Calculated properties

r2SCAN+rVV10 gives C5H5Br2N3 (Pbcn, no. 60) a Vzz at the Br nucleus of 74.6 ×10²¹ V/m², an electric field gradient asymmetry η at the bromine nucleus of 0.06, an unsigned quadrupole coupling constant (QCC) of Br of 557 MHz and a highest-frequency Br NQR line of 279 MHz.
r2SCAN+rVV10 predicts that FrBaPSe4 (P21/m, no. 11) has a mean Bader charge on francium atoms of 0.82 e, a mean Bader charge on barium atoms of 1.47 e, a mean Bader charge on phosphorus atoms of 0.54 e and a mean Bader charge on selenium atoms of -0.71 e.
r²SCAN predicts that CrRh2Pd (R-3m, no. 166) has a net magnetic moment μ of 0.0 μB/atom.
r2SCAN shifted to the HSE06 gap predicts that Na4In3RuO8 (R-3m, no. 166) has a refractive index at 589 nm (E ⊥ c) of 2.16 and an index of refraction along c at a wavelength of 589 nm of 1.89.
HSE predicts that ZnAs2 (P43212, no. 96) has a calculated lowest direct bandgap of 1.80 eV and a calculated E_gap with SO coupling of 1.72 eV. As measured, ZnAs2 (P21/c) has a band gap of 0.98 eV (300 K, exciton line in transmission plus binding energy) and a band gap of 0.92 eV.
r²SCAN predicts that PbCl2-type CaF2 has a mean Bader charge on calcium atoms of 1.69 e and a mean Bader charge on fluorine atoms of -0.84 e.
r²SCAN gives HfPt5Si (P4/mmm, no. 123) a formation energy from the elements of -1.0 eV atom⁻¹.
r²SCAN predicts that Sr5Au2In (I4/mcm, no. 140) has a DOS at the Fermi level (SOC included) of 0.67 per eV per atom.
r2SCAN+rVV10 predicts that CdGeBi2 (I-42d, no. 122) has a Ge–Bi nearest-neighbor distance of 2.75 Å and a Cd–Bi nearest-neighbor distance of 2.88 Å.
r²SCAN gives YRh4Sn (F-43m, no. 216) a nearest-neighbour Rh–Rh distance of 2.60 Å, a Rh–Sn nearest-neighbor distance of 3.07 Å and an Y–Rh nearest-neighbor distance of 3.08 Å.
r²SCAN gives Sr3AuIn3Ge2 (P-62m, no. 189) a stiffness coefficient c11 of 87.8 GPa, a stiffness coefficient c12 of 30.5 GPa, a stiffness coefficient c13 of 29.7 GPa, a stiffness coefficient c33 of 102 GPa and a stiffness coefficient c44 of 42.7 GPa.
r2SCAN+rVV10 gives Sr6P3O (Cmc21, no. 36) a calculated VBM–CBM gap of 0.0 eV.
r2SCAN+rVV10 predicts that Ca5Zn2Bi5 (C2/m) has an absorption cross section per particle volume (C_abs/V) for a small sphere immersed in water, 400 to 700 nm of 12 μm²/μm³ and an absorption cross section per particle volume (C_abs/V) for a small sphere immersed in water, 700 to 1350 nm of 4.4 μm²/μm³.
r²SCAN gives Sr2AgAl4Ge3 (P-4m2, no. 115) an Al–Ge nearest-neighbor distance of 2.59 Å, an Ag–Al nearest-neighbor distance of 2.62 Å and a Sr–Ag nearest-neighbor distance of 3.41 Å.
r²SCAN predicts that TlAgF2 (Amm2, no. 38) has a r2SCAN gap without SOC of 1.51 eV.
r²SCAN gives V2FeCoIr2Al2 (P-4m2) a bulk modulus B0 of 212 GPa.